{"formula": "monoclinic Cu₂GeS₂Te", "sg": "Cm, #8", "xc": "r2SCAN meta-GGA", "lattice constant a [Å]": 6.803, "lattice constant b [Å]": 11.46, "lattice constant c [Å]": 3.934, "density [g/cm³]": 5.194, "mean distance to the nearest neighbour [Å]": 2.323, "mean distance from Ge to its 2 nearest neighbours [Å]": 2.245}
{"formula": "tetragonal SrZn₂GaSi", "sg": "I4mm, #107", "xc": "PET-OMat-S (machine-learned potential)", "energy of formation [eV/atom]": -0.35}
{"formula": "monoclinic ordered AlP₀.₆₂₅Sb₀.₃₇₅", "sg": "Pm, #6", "xc": "B1WC", "theoretical smallest direct gap [eV]": 1.191}
{"formula": "rhombohedral Nb₂PdC", "sg": "R-3m, #166", "xc": "SevenNet-0 (machine-learned potential)", "elastic constant C44 [GPa]": 57.13, "Poisson's ratio (Hill average)": 0.384, "longitudinal speed of sound in a polycrystal [km/s]": 5.614, "transverse speed of sound in a polycrystal [km/s]": 2.436, "elastic Debye temperature [K]": 333.9}
{"formula": "K2SeCl4", "sg": "I4/mmm", "xc": "DFT (PBEsol)", "shear modulus (Hill average) [GPa]": 7.20, "Young's modulus (Hill average) [GPa]": 18.17, "elastic constant C11 [GPa]": 28.04, "elastic constant C12 [GPa]": 6.47, "elastic constant C13 [GPa]": 6.03}
{"formula": "orthorhombic CaMgCd₂O₄", "sg": "Cmmm, #65", "xc": "v2-sregTM", "remark": "doubtful", "hole mass (harmonic mean over directions) [m_e]": 0.728}
{"formula": "tetragonal Ag₂HgPbTe₄", "sg": "I-42m, #121", "xc": "PET-OMat-S (machine-learned potential)", "bulk modulus [GPa]": 35}
{"formula": "cubic NbAgCo₄", "sg": "F-43m, #216", "xc": "DFT (PBEsol)", "density of states within about 0.4 eV of the Fermi level [states/eV per atom]": 1.299, "spin polarisation near the Fermi level [%]": -47.82, "largest spin moment on one atom [μB]": 0.834}
{"formula": "tetragonal CaSnTe₂", "sg": "P4/mmm, #123", "xc": "PET-OMat-S (machine-learned potential)", "energy of formation [eV/atom]": -0.97}
{"formula": "hexagonal SnReS₂Se₂", "sg": "P-6m2, #187", "xc": "r²SCAN+rVV10", "energy of formation [eV/atom]": -0.21}
{"formula": "chalcopyrite Ga2PAs", "sg": "I-42d", "xc": "HSE06 hybrid DFT", "theoretical band gap [eV]": 2.06, "observed": "Ga2PAs (alloy, F-43m): band gap = 2.0 eV (300 K)"}
{"formula": "trigonal HfSn₂S₄Se₂", "sg": "P-3m1, #164", "xc": "rev-vdW-DF2", "remark": "without LO-TO splitting", "top optical phonon [cm-1]": 322}
{"formula": "orthorhombic CaLaRhPt", "sg": "Amm2, #38", "xc": "optB88-vdW", "theoretical band gap [eV]": 0.00}
{"formula": "orthorhombic ordered In₀.₈Al₀.₂P₀.₂As₀.₈", "sg": "Imm2, #44", "xc": "r2SCAN meta-GGA", "mean electron mass [m_e]": 0.05}
{"formula": "tetragonal Ba₂Sc₂O₅", "sg": "P4/mmm, #123", "xc": "SevenNet-l3i5 (machine-learned potential)", "volume [Å³/atom]": 16.2}
{"formula": "rhombohedral In₄GaN₂Sb₃", "sg": "R3m, #160", "xc": "r²SCAN+D3(BJ)+SOC", "remark": "doubtful: it includes the strain energy of another functional's geometry", "energy of formation [eV/atom]": 0.15}
{"formula": "As4Se5", "sg": "P21/m", "case": "at 1.5 GPa", "xc": "r²SCAN+D3(BJ)", "lattice constant a [Å]": 7.288, "lattice constant b [Å]": 7.988, "lattice constant c [Å]": 8.146, "density [g/cm³]": 4.958, "mean distance to the nearest neighbour [Å]": 2.391, "shortest distance from As to its first shell of neighbours [Å]": 2.382}
{"formula": "Li2InAlSe4", "sg": "I-4", "xc": "DFT (PBEsol)", "bulk modulus [GPa]": 36}
{"formula": "monoclinic ordered Sc₀.₂₅In₀.₂₅Al₀.₅N", "sg": "C2/m, #12", "case": "(100) plane strained biaxially by +0.8%", "xc": "HSE06 hybrid DFT", "theoretical smallest direct gap [eV]": 3.331}
{"formula": "monoclinic K₂CdBr₂Cl₂", "sg": "C2/m, #12", "case": "(001) plane strained biaxially by -0.75%", "xc": "r2SCAN meta-GGA", "remark": "without LO-TO splitting", "top optical phonon [cm-1]": 232}
{"formula": "cubic TiAl₇", "sg": "Fm-3m, #225", "xc": "PET-OMat-S (machine-learned potential)", "shear modulus (Hill average) [GPa]": 40.85, "Young's modulus (Hill average) [GPa]": 106.8, "elastic constant C11 [GPa]": 140.4, "elastic constant C12 [GPa]": 67.90, "elastic constant C44 [GPa]": 44.25, "Poisson's ratio (Hill average)": 0.307}
{"formula": "rhombohedral ordered Cd₀.₈Hg₀.₂Te", "sg": "R3m, #160", "xc": "Stillinger-Weber (force field)", "bulk modulus [GPa]": 43}
{"formula": "Pb5S2Se3", "sg": "R3m", "xc": "HSE06 hybrid DFT", "theoretical smallest direct gap [eV]": 1.956, "hole mass (harmonic mean over directions) [m_e]": 0.663}
{"formula": "tetragonal ordered MgSe₀.₅Te₀.₅", "sg": "I-42d, #122", "case": "(100) plane strained biaxially by +0.75%", "xc": "PET-OMat-S (machine-learned potential)", "energy relative to the unstrained cell [meV/atom]": 0.467, "mean in-plane stress, positive in tension [GPa]": 0.305}
{"formula": "stannite Cu₂HgGeS₄", "sg": "I-42m, #121", "xc": "PET-MAD-S 1.6 (machine-learned potential)", "mean lattice thermal conductivity at 300 K [W/(m K)]": 1.688, "lattice thermal conductivity across the c axis at 300 K [W/(m K)]": 1.883, "lattice thermal conductivity along the c axis at 300 K [W/(m K)]": 1.299, "mean lattice thermal conductivity at 300 K with a single isotope of each element [W/(m K)]": 1.700}
{"formula": "tetragonal TaTiPd₂", "sg": "P4mm, #99", "xc": "HSE06 hybrid DFT", "density of states within about 0.2 eV of the Fermi level [states/eV per atom]": 0.352, "mean Fermi velocity [10⁵ m/s]": 4.860}
{"formula": "rhombohedral ZnScS₂", "sg": "R-3m, #166", "xc": "SCAN", "volume [Å³/atom]": 17.5}
{"formula": "tetragonal Ti₃WAu₂", "sg": "P4/mmm, #123", "xc": "WC", "remark": "doubtful", "largest spin moment on one atom [μB]": 0.634}
{"formula": "orthorhombic ordered In₀.₂Al₀.₈P₀.₆As₀.₄", "sg": "Imm2, #44", "case": "-3.6% biaxial strain in (001), no Poisson relaxation", "xc": "r2SCAN meta-GGA", "lowest optical phonon at the zone centre (negative if imaginary) [cm⁻¹]": 62.38}
{"formula": "hexagonal ordered Mo₂Sn₀.₅Ge₀.₅C", "sg": "P-6m2, #187", "xc": "r2SCAN meta-GGA", "density of states within about 0.2 eV of the Fermi level [states/eV per atom]": 0.553}
{"formula": "Ni5Ag3", "sg": "Cmmm", "case": "on the lattice of Pd5Ag3", "xc": "DFT (PBEsol)", "net moment [μB/atom]": 0.35}
{"formula": "Ca3SrTaNbO9", "sg": "P3m1", "xc": "HSE06 hybrid DFT", "theoretical band gap [eV]": 4.54}